We ran GW (G0W0@PBE) on 2H β-gallium selenide (+2.4% isotropic strain within the (0001) plane) and found that its calculated electronic band gap is 1.11 eV. In the lab, unstrained GaSe (P63/mmc) shows a band gap of 2.0 eV.